First-principles data

| Formula | Symmetry | Theory | Remark | Volume [Å³/atom] | experiment |
|---|---|---|---|---|---|
| B27 titanium monosilicide | - | DFT-PBEsol | - | 14.5 | - |
| Au3Y3SeS5 | R3 | PET-OMat-S (machine-learned potential) | - | 25.2 | - |
| InPN2 | #156 | PBE+D3(BJ) | - | 13.8 | - |
| S | P3121 | MACE-MPA-0+D3(BJ) (machine-learned potential) | doubtful: it relaxed to a cell whose proportions differ from the given one's by over 8% | 27.0 | S (Fddd): volume = 26.15 Å³/atom (293 K, diffraction) |